* orthorhombic La4PdPtN4 (space group Cmmm): PBEsol incompressibility 125 GPa
* YHf2N3 (space group C2/m): HSE06 density of electronic states g(E) within roughly 0.4 eV on either side of the Fermi level 0.205 states/eV per atom
* cubic RbBaRhF6 (space group F-43m), calcium on the rubidium site, on 1 of 4 sublattice sites: LDA (remark: doubtful: the moment doesn't fit the electron count, so bands are partly filled on this k-mesh) total spin moment per cell 0.689 Bohr magnetons, maximum local spin moment 0.124 Bohr magnetons
* ZrAu2 (space group I4/mmm), (110) surface, 10.0 Å film: LDA (remark: doubtful: it includes the strain energy of another functional's geometry) γ_surf 1.68 J m-2
* orthorhombic silver tetraiodozincate (Ag2ZnI4) (space group Pmn2_1), iron on the zinc site, on 1 of 4 sublattice sites: HSE06 (remark: doubtful: it includes the strain energy of another functional's geometry) substitutional energy 0.35 eV
* tetragonal Ga2Al3N5 (space group I-4m2), tin on the aluminum site (site 1 of 2), on 1 of 15 sublattice sites: r²SCAN cell parameter a 3.152 Å, cell length c 22.21 Å, average bond length at the dopant site (4 nearest neighbors) 2.099 Å, relative change in mean atomic volume 2.147 %
* orthorhombic Al2PAs(100) (space group Pca2_1), d_slab = 3.4 Å: r²SCAN γ_surf 0.47 J m-2
* orthorhombic VWAsP (space group Pmn2_1): PBEsol+DMFT largest persistent d-electron local moment in the paramagnet 0.262 Bohr magnetons, maximum short-time (τ = 0) d-shell moment 1.883 Bohr magnetons, quasiparticle mass enhancement 1.204
* hexagonal Y3InO (space group P6_3/mmc), selenium on the oxygen site, on 1 of 6 sublattice sites: LDA density of electronic states g(E) within roughly 0.4 eV on either side of the Fermi level 0.852 states/eV per atom
* La4Ir3Ga (space group Pmm2), Pt substituting for Ir (site 2 of 3), 1 in 12: r²SCAN density of electronic states g(E) within roughly 0.4 eV on either side of the Fermi level 0.614 states/eV per atom
* rock-salt aluminum nitride: HSE06 computed largest energy gap near the Fermi level 6.067 eV, computed highest occupied to lowest unoccupied eigenvalue gap 6.067 eV; vs measured: AlN (wurtzite, P63mc): band gap 6.2 eV (300 K, direct)
* tetragonal Cs8K2Cu2O4TeS (space group I4/mmm): r²SCAN conduction-band effective mass 0.51 m0
* monoclinic Ga2SeS (space group Cm), sheet, 2 monolayers: PET-MAD-S 1.6+D3(BJ) (machine-learned potential) cleavage energy 0.30 J m-2
* hexagonal beryllium nitride (Be3N2) (space group P6_3/mmc), (10-10) facet, d_slab = 4.9 Å: LDA computed bandgap energy 3.42 eV; vs measured: Be3N2 (Ia-3): band gap 3.8 eV (film, ellipsometry)
* monoclinic TiSi2C3 (space group Cm): ωB97X computed largest energy gap near the Fermi level 6.856 eV, computed highest occupied to lowest unoccupied eigenvalue gap 6.856 eV
* α-rubidium telluride(010) (space group Pnma), d_slab = 11.0 Å: HSE06 average nearest-neighbor distance 3.534 Å, distance between the top and bottom atomic planes of the slab 9.186 Å, closest atom–atom distance 3.486 Å
* orthorhombic LaBi2Sb2 (space group Cmcm): optPBE-vdW density of electronic states g(E) within roughly 0.2 eV on either side of the Fermi level 0.502 states/eV per atom
* orthorhombic rubidium tin trichloride (RbSnCl3) (space group Amm2), (010) facet, d_slab = 11.4 Å: rev-vdW-DF2 (remark: doubtful: the cells may differ in a second way, such as a distortion that only some of them made, so their differences needn't come from the stated change) EA 3.17 eV
* trigonal HfV3In2C2(11-20) (space group P3m1), d_slab = 4.6 Å: PET-MAD-S 1.6 (machine-learned potential) γ_surf 2.19 J m-2
* MgRh2Si (space group P4/mmm): r²SCAN cell parameter a 2.930 Å, cell length c 6.348 Å
* In2PAs (space group Pca21): PBEsol volume per atom 24.2 A^3/atom
* LiUO3 (space group R3c), Na substituting for Li, 1 in 8: HSE06 (remark: doubtful) computed largest energy gap near the Fermi level 3.447 eV
* monoclinic CaBi2O4 (space group C2/m), antimony on the bismuth site, on 1 of 8 sublattice sites: vdW-DF2 (remark: doubtful: it includes the strain energy of another functional's geometry) substitutional energy 0.06 eV
* tetragonal FrLiPo(100) (space group P4/nmm), d_slab = 10.3 Å: r²SCAN computed bandgap energy 1.71 eV